First-principles data

With HSE06, we obtain for substitutional vanadium on the Ti site in Ag₃TiF₇ (R3m) (1 out of 4) (remark: doubtful) a theoretical maximum bandgap in the neighbourhood of the Fermi energy of 1.748 eV. Calculations on SrAcO₂I (I4mm) with HSE06 yield a theoretical maximum bandgap in the neighbourhood of the Fermi energy of 4.312 eV and a theoretical HOMO-LUMO gap of 4.312 eV. With HSE06, we obtain for Si7C4Ge3 (R3) a theoretical maximum bandgap in the neighbourhood of the Fermi energy of 1.201 eV and a theoretical HOMO-LUMO gap of 1.201 eV. With r²SCAN, we obtain for neutral Se_S in SnSSe (C2) (cell size N_atoms = 36) a theoretical maximum bandgap in the neighbourhood of the Fermi energy of 1.782 eV and a theoretical HOMO-LUMO gap of 1.782 eV. When SnSSe (alloy, P-3m1) is measured, the band gap is 1.59 eV (nanostructure, diffuse reflectance). With r²SCAN+D3(BJ), we obtain for Si_O in rock-salt barium oxide (Fm3̄m) (1 out of 27) a theoretical maximum bandgap in the neighbourhood of the Fermi energy of 0.898 eV and a theoretical HOMO-LUMO gap of 0.000 eV. Experiment gives undoped BaO (Fm-3m) a band gap of 4.2 eV (single crystal). Calculations on a sheet of Hf2SSe3 with PBEsol yield a theoretical maximum bandgap in the neighbourhood of the Fermi energy of 0.525 eV and a theoretical HOMO-LUMO gap of 0.525 eV. With HSE06, we obtain for neutral Tiᵢ in tantalum pentoxide (Cmmm) (cell size N_atoms = 28) a theoretical maximum bandgap in the neighbourhood of the Fermi energy of 2.707 eV and a theoretical HOMO-LUMO gap of 1.244 eV. Measurements on undoped Ta2O5 (phase not stated) find a band gap of 4.2 eV (300 K). With HSE06, we obtain for neutral V_Sc (site 2 of 2) in Sc₄In₃N₇ (Immm) (cell size N_atoms = 28) a theoretical maximum bandgap in the neighbourhood of the Fermi energy of 1.525 eV, a theoretical HOMO-LUMO gap of 0.000 eV, a total spin magnetic moment of the cell of 3 μB and a maximum local spin moment of 0.498 μB.